When YInO<sub>3</sub> (yttrium indium oxide) (R3c) is calculated with MACE-MPA-0 (machine-learned potential), the E<sub>f</sub> is -2.7 eV/atom. When a sheet of WVS2Te2 is calculated with PBE, the net spin moment is 0.1 μ_B/atom. When Ta<sub>4</sub>WC<sub>5</sub> (R-3m) (biaxially strained by -1.5% in the (0001) plane) is calculated with PBE, the ε<sub>⊥</sub> (normal to the (0001) plane) is 1.272 %. We ran PBE on Ba<sub>2</sub>ZrSnO<sub>6</sub> (P4/mmm) and found that its electron effective mass is 0.30 m0. When Bi<sub>2</sub>SeTe<sub>2</sub> (R3m) is calculated with SCAN, the computed direct band gap is 0.415 eV. Measurements on Bi2SeTe2 (tetradymite, rhombohedral, R-3m) find a band gap of 0.26 eV (powder, 300 K, diffuse reflectance FT-IR). We ran PET-OMat-S (machine-learned potential) on HfVMn (Imma) (-1% strain applied along the [001] axis) and found that its elastic strain energy is 0.573 meV atom⁻¹ and its applied uniaxial stress (σ > 0 for tension) is -1.177 GPa. When TiIn3O6 (R3) is calculated with PBEsol, the ρ is 6.645 g/cc, the avg. NN distance r<sub>NN</sub> is 2.052 angstrom, the cell parameter a is 5.448 angstrom, the cell parameter along the c axis is 14.24 angstrom and the average Ti-site bond length (6 nearest neighbors) is 2.024 angstrom. When SnWO<sub>5</sub> (I4mm) is calculated with HSE06@PBE, the computed direct band gap is 4.194 eV. We ran PBE on La<sub>2</sub>NiAl<sub>8</sub> (P4/mmm) and found that its E<sub>f</sub> is -0.4 eV/atom. When ScAlN<sub>2</sub> (P4/mmm) is calculated with rSCAN, the lowest zone-center optical phonon frequency (negative if imaginary) is 158.8 cm^-1. When SnSiO<sub>4</sub> (Cmmm) ((001) in-plane biaxial strain of +2.4%, no out-of-plane cell relaxation) is calculated with PBEsol, the lowest zone-center optical phonon frequency (negative if imaginary) is 158.4 cm^-1. We ran LDA on InAlNSb (P3m1) (+1% strain applied along the [0001] axis) and found that its lowest zone-center optical phonon frequency (negative if imaginary) is 63.85 cm^-1. When Tl<sub>2</sub>Te<sub>5</sub> (I4/m) is calculated with r2SCAN, the computed direct band gap is 0.436 eV. We ran PBE on cubic BaZrO3 (Pm-3m) and found that its cell volume per atom is 15 Å3/atom. As measured, it has a volume of 14.73 Å³/atom (diffraction). When A-type lutetia is calculated with PBE, the G<sub>H</sub> is 43.63 GPa, the Young's modulus (Voigt–Reuss–Hill average) is 119.7 GPa, the elastic tensor component C<sub>11</sub> is 267.5 GPa, the elastic tensor component C<sub>12</sub> is 150.8 GPa, the elastic tensor component C<sub>13</sub> is 102.3 GPa and the elastic tensor component C<sub>33</sub> is 193.1 GPa. Experiment gives Lu2O3 (Ia-3) a Young's modulus of 204 GPa. Experiment gives Lu2O3 (Mn2O3 type, Ia-3) a shear modulus of 69.31 GPa (polycrystal, 293 K, 96% dense, resonance). We ran SevenNet-0 (machine-learned potential) on Zn<sub>2</sub>Sc<sub>2</sub>O<sub>5</sub> (P6<sub>3</sub>/mmc) and found that its elastic tensor component C<sub>44</sub> is 41.06 GPa, its Voigt-Reuss-Hill Poisson ratio ν<sub>VRH</sub> is 0.347, its longitudinal sound speed in the polycrystalline material is 6.876 km/s, its transverse elastic wave velocity in the polycrystal is 3.324 km/s and its θ<sub>D</sub> from the mean sound velocity is 477.4 K. We ran rigid-ion Morse (force field) on Mg<sub>2</sub>ZnO<sub>3</sub> (I4/mmm) (biaxially strained by -1.6% in the (001) plane) and found that its elastic strain energy is 5.351 meV atom⁻¹ and its average of the two in-plane principal stresses (tension taken as positive) is -5.961 GPa. When In<sub>2</sub>SiGeO<sub>7</sub> (Cm) (uniaxial [001] strain of +1.6%, laterally clamped) is calculated with PBEsol, the avg. NN distance r<sub>NN</sub> is 1.769 angstrom, the minimum first-shell distance around O is 1.617 angstrom and the distance from O to its farthest first-shell neighbor is 1.766 angstrom. When Re<sub>2</sub>SeTe<sub>3</sub> (P3m1) is calculated with r2SCAN+rVV10 (remark: doubtful: it includes the strain energy of another functional's geometry), the E<sub>f</sub> is 0.1 eV/atom. We ran PBE on In<sub>2</sub>GaAsSb<sub>2</sub> (P3m1) and found that its cell parameter a is 4.492 angstrom, its cell parameter along the c axis is 11.01 angstrom, its ρ is 5.334 g/cc, its avg. NN distance r<sub>NN</sub> is 2.695 angstrom, its minimum first-shell distance around Sb is 2.686 angstrom and its distance from Sb to its farthest first-shell neighbor is 2.880 angstrom. We ran PBEsol on Al<sub>3</sub>InGa<sub>2</sub>N<sub>6</sub> (P3m1) and found that its computed electronic band gap is 1.0 eV. When HfTaCN (P3m1) is calculated with PET-OMat-S (machine-learned potential), the E<sub>f</sub> is -0.8 eV/atom. We ran HSE06@PBE on YLuAl2O6 (P-3m1) ((0001) biaxial strain, ε_∥ = -3.6%, ε_⊥ = 0) and found that its computed electronic band gap is 6.2 eV. When ScB<sub>3</sub>N<sub>4</sub> (Imm2) is calculated with PBE+D3(BJ), the ρ is 2.974 g/cc, the avg. NN distance r<sub>NN</sub> is 1.566 angstrom, the cell parameter a is 2.638 angstrom, the lattice constant b is 25.79 angstrom, the cell parameter along the c axis is 4.380 angstrom and the average Sc-site bond length (3 nearest neighbors) is 2.039 angstrom.